formula  space group  system  observed  theory  remark  calculated bandgap energy [eV]
ordered ZnS0.25Se0.75  #38  under uniaxial strain of -1% in the [010] direction  -  DFT-PBEsol  -  1.3
SnGe5Se5Te  #10  at 2 GPa  -  TPSS  -  0.0
NbWCo10  #149  at 1.5 GPa  -  PBEsol+DMFT  -  0.0
Ag3P11  Cm  at 4.5 GPa  -  DFT-PBEsol  -  0.5
CdP2  #160  -  CdP2 (phase not stated): band gap = 2.02 eV  rSCAN  -  0.0
Cs2KAsF6  #225  -  -  DFT (LDA)  -  4.6
ScGe2InTe5  #156  -  -  DFT (LDA)  doubtful: the gap is so narrow that the bands may be crossed or inverted  0.0
C6H3I2NSe3  P-1  -  -  DFT (LDA)  -  0.6
Ru6PtNi2  #164  at 3 GPa  -  r²SCAN+SOC  -  0.0
C3H5N9  #2  (001) biaxial strain, ε∥ = +3%, ε⊥ = 0  -  HSE06+D3  -  4.8
LaPdPb2  #63  -  -  DFT-HSE06  -  0.0
ordered InTe0.25S0.75  #12  Cm configuration, 0% heteroatomic pairs  -  DFT-PBEsol  -  0.4
Rb2FeF5  P4/mmm  +1.5% uniaxial strain along [001]  -  DFT-HSE06  doubtful: two programs disagree under PBEsol  4.7
C22H4F8O2  #2  at 2 GPa  -  HSE06+D3(BJ)  -  2.4
Sr5N2Se2  C2/m  -  -  DFT-HSE06  -  1.5
MgAuP  P63/mmc  at 12 GPa  -  rSCAN  -  0.0
PbBe2ZnSe4  #6  -  -  TASK  -  1.5
CsLiWO4  #82  -  -  PBE0  -  7.0
InGaAlSb3  #8  under uniaxial strain of +3% in the [001] direction, other dimensions fixed  -  TPSSh  -  0.7
BaLaFeTaO6  Cm  -  -  BLYP  -  0.0
TiS3  #11  applied [010]–[001] shear of +4.5%  unstrained TiS3 (P21/m): band gap = 1.3 eV  DFT (LDA)  doubtful: the gap is so narrow that the bands may be crossed or inverted  0.1
HfSn4Se10  #164  under uniaxial strain of -1.5% in the [1-100] direction  -  r²SCAN+D3(BJ)  -  0.7
SnZnS2  #186  -  -  evGW0@r²SCAN  -  1.8
Sb2Se3  #164  -  Sb2Se3 (phase not stated): band gap = 1.2 eV (direct, approximate)  r²SCAN+D3(BJ)  -  0.3
Fe3Al2Si  #164  -  -  r²SCAN+SOC  -  0.0
BaGe7P12  #148  biaxial ε∥ = +1%, (0001) plane  unstrained BaGe7P12 (R-3): band gap = 1.6 eV (powder, diffuse reflectance)  DFT-HSE06  -  1.6
CoNi2InSb  #187  under uniaxial strain of +1.5% in the [1-100] direction  -  DFT-r2SCAN  -  0.0
P2O3  R3m  -  -  vdW-DF2  -  3.8
AgBC4As4  #215  -  -  HSE03  -  3.3
Pt5Mn  #123  -  -  r²SCAN+SOC  not the ground state  0.0
ordered AlAs0.75Sb0.25  #160  under uniaxial strain of +2% in the [0001] direction, other dimensions fixed  -  N12  -  0.6
In3HfRh8  #156  -  -  DFT-r2SCAN  -  0.0